* ordered W₀.₂₅Mo₀.₇₅S₂ (space group Cm), +1% uniaxial deformation along [010]: PBE+D3(BJ) lattice parameter a 12.10 Å, unit-cell parameter b 3.185 Å, c-axis length 10.90 Å, ρ 5.818 g/cm3, mean nearest-neighbour (NN) spacing 2.398 Å, shortest W–neighbor distance in the first coordination shell 2.396 Å
* SnGe₂SeTe₂ (space group P3m1), +0.75% biaxial strain parallel to (0001): DFT (PBEsol) lattice parameter a 4.202 Å, c-axis length 10.35 Å, ρ 6.277 g/cm3, mean nearest-neighbour (NN) spacing 2.851 Å, shortest Te–neighbor distance in the first coordination shell 2.852 Å, longest Te–X distance (X = first-shell neighbor) 3.101 Å
* YSc₃InN₅ (space group Cm), +1% biaxial strain parallel to (010): DFT (PBEsol) lattice parameter a 10.80 Å, unit-cell parameter b 3.239 Å, c-axis length 8.042 Å, ρ 5.518 g/cm3, mean nearest-neighbour (NN) spacing 2.239 Å, shortest N–neighbor distance in the first coordination shell 2.193 Å
* fluorite TiO2 (space group Fm-3m), at 6 GPa: DFT (r2SCAN) lattice parameter a 4.761 Å, ρ 4.917 g/cm3, mean nearest-neighbour (NN) spacing 2.061 Å, minimum Ti–neighbor distance d_min 2.061 Å; vs experimental value: TiO2 (phase not stated) at ambient pressure: density = 4.1 g/cm³
* PtZnAl4 (space group I422), +1.6% uniaxial strain along [001]: DFT-LDA lattice parameter a 6.097 Å, c-axis length 5.046 Å, ρ 6.521 g/cm3, mean nearest-neighbour (NN) spacing 2.596 Å, shortest Zn–neighbor distance in the first coordination shell 2.523 Å, longest Zn–X distance (X = first-shell neighbor) 2.632 Å
* CdCu₃O₄ (space group Pm), +2.4% biaxial strain parallel to (001): DFT (PBEsol) lattice parameter a 5.304 Å, unit-cell parameter b 3.385 Å, c-axis length 5.366 Å, ρ 6.387 g/cm3, mean nearest-neighbour (NN) spacing 1.950 Å, shortest O–neighbor distance in the first coordination shell 1.876 Å
* MgCd3Te4 (space group P3m1): DFT (PBE) lattice parameter a 4.661 Å, c-axis length 15.24 Å, ρ 5.051 g/cm3, mean nearest-neighbour (NN) spacing 2.849 Å
* RbCaBr₂I (space group Pmma): DFT (PBE) lattice parameter a 8.457 Å, unit-cell parameter b 5.705 Å, c-axis length 8.494 Å, ρ 3.341 g/cm3, mean nearest-neighbour (NN) spacing 3.082 Å, shortest Rb–neighbor distance in the first coordination shell 3.697 Å
* ordered InP₀.₅As₀.₅ (space group P4̄m2), +2% biaxial strain parallel to (110): DFT (PBE) lattice parameter a 4.294 Å, c-axis length 6.192 Å, ρ 4.885 g/cm3, mean nearest-neighbour (NN) spacing 2.632 Å, shortest P–neighbor distance in the first coordination shell 2.617 Å, longest P–X distance (X = first-shell neighbor) 2.617 Å
* CaZn₂Sb₂ (space group P3̄m1), +3% biaxial strain parallel to (0001): DFT-LDA lattice parameter a 4.500 Å, c-axis length 7.075 Å, ρ 5.545 g/cm3, mean nearest-neighbour (NN) spacing 2.790 Å, shortest Zn–neighbor distance in the first coordination shell 2.695 Å, longest Zn–X distance (X = first-shell neighbor) 2.732 Å; vs experimental value: unstrained CaZn2Sb2 (trigonal CaAl2Si2 type, P-3m1): a = 4.434, c = 7.449 Å (173 K, single crystal x-ray diffraction)
* 3R-gallium(II) selenide, +0.75% biaxial strain parallel to (0001): PBE+D3(BJ) lattice parameter a 3.808 Å, c-axis length 23.68 Å, ρ 4.982 g/cm3, mean nearest-neighbour (NN) spacing 2.471 Å, shortest Se–neighbor distance in the first coordination shell 2.490 Å, longest Se–X distance (X = first-shell neighbor) 2.491 Å; vs experimental value: unstrained GaSe (hexagonal): density = 5.03 g/cm³ (300 K); unstrained GaSe (γ (3R), R3m): a = 3.755, c = 23.91 Å
* Ba2HfTe4 (space group I4/mmm), +2.4% biaxial strain in the (001) plane: DFT (PBEsol) lattice parameter a 5.622 Å, c-axis length 17.01 Å, ρ 5.952 g/cm3, mean nearest-neighbour (NN) spacing 2.972 Å, shortest Te–neighbor distance in the first coordination shell 2.811 Å, longest Te–X distance (X = first-shell neighbor) 2.852 Å
* Tl₂InI₃ (space group Cmmm), under 1.5 GPa: DFT (PBEsol) lattice parameter a 5.724 Å, unit-cell parameter b 17.18 Å, c-axis length 4.048 Å, ρ 7.543 g/cm3, mean nearest-neighbour (NN) spacing 3.501 Å, shortest I–neighbor distance in the first coordination shell 3.497 Å
* Sc₂InAl₃N₆ (space group Cm): DFT (r2SCAN) lattice parameter a 10.11 Å, unit-cell parameter b 3.047 Å, c-axis length 8.762 Å, ρ 5.030 g/cm3, mean nearest-neighbour (NN) spacing 2.072 Å, conventional-cell β 115.2 degrees
* ordered Si₀.₅Ge₀.₂₅Sn₀.₂₅ (space group P3m1), +0.8% uniaxial deformation along [112̄0]: DFT (PBEsol) lattice parameter a 4.061 Å, c-axis length 6.716 Å, ρ 4.263 g/cm3, mean nearest-neighbour (NN) spacing 2.430 Å, shortest Ge–neighbor distance in the first coordination shell 2.461 Å, longest Ge–X distance (X = first-shell neighbor) 2.647 Å
* rock salt rubidium iodide: DFT (PBE) lattice parameter a 7.492 Å, ρ 3.354 g/cm3, mean nearest-neighbour (NN) spacing 3.746 Å; vs experimental value: a = 7.342 Å (fcc, 298 K), density = 3.55 g/cm³ (NaCl type)
* In5AlSb6 (space group Cm): DFT (PBE) lattice parameter a 24.12 Å, unit-cell parameter b 4.650 Å, c-axis length 8.037 Å, ρ 5.199 g/cm3, mean nearest-neighbour (NN) spacing 2.813 Å, conventional-cell β 109.3 degrees
* Hf₄ZrW₃C₈ (space group Cm), -1.2% biaxial strain parallel to (001): DFT (PBEsol) lattice parameter a 20.58 Å, unit-cell parameter b 3.147 Å, c-axis length 5.586 Å, ρ 13.39 g/cm3, mean nearest-neighbour (NN) spacing 2.198 Å, shortest W–neighbor distance in the first coordination shell 2.123 Å
* sodium lanthanum titanate (space group P4/mmm), +1.6% uniaxial deformation along [110]: DFT (PBEsol) lattice parameter a 3.874 Å, c-axis length 7.760 Å, ρ 5.043 g/cm3, mean nearest-neighbour (NN) spacing 2.078 Å, shortest Na–neighbor distance in the first coordination shell 2.712 Å, longest Na–X distance (X = first-shell neighbor) 2.843 Å
* In₃Ag₅O₄ (space group C2/m), under 5 GPa: DFT (PBE) lattice parameter a 8.689 Å, unit-cell parameter b 6.630 Å, c-axis length 6.930 Å, ρ 7.888 g/cm3, mean nearest-neighbour (NN) spacing 2.197 Å
* Na₃AsSe₄ (space group P4̄2₁c): DFT (PBE) lattice parameter a 7.431 Å, c-axis length 7.476 Å, ρ 3.699 g/cm3, mean nearest-neighbour (NN) spacing 2.614 Å
* NaTlSb₂Se₄ (space group C2/m), +1% uniaxial deformation along [001]: DFT (PBEsol) lattice parameter a 14.44 Å, unit-cell parameter b 4.119 Å, c-axis length 7.281 Å, ρ 6.135 g/cm3, mean nearest-neighbour (NN) spacing 2.860 Å, shortest Na–neighbor distance in the first coordination shell 3.016 Å
* Y₂Mn₂In (space group P4/mbm): DFT (PBE) lattice parameter a 7.356 Å, c-axis length 4.071 Å
* Li4NiHg2Sn (space group R3m), +1.6% uniaxial strain along [0001]: DFT (r2SCAN) lattice parameter a 4.472 Å, c-axis length 22.97 Å, ρ 7.594 g/cm3, mean nearest-neighbour (NN) spacing 2.651 Å, shortest Li–neighbor distance in the first coordination shell 2.555 Å, longest Li–X distance (X = first-shell neighbor) 3.373 Å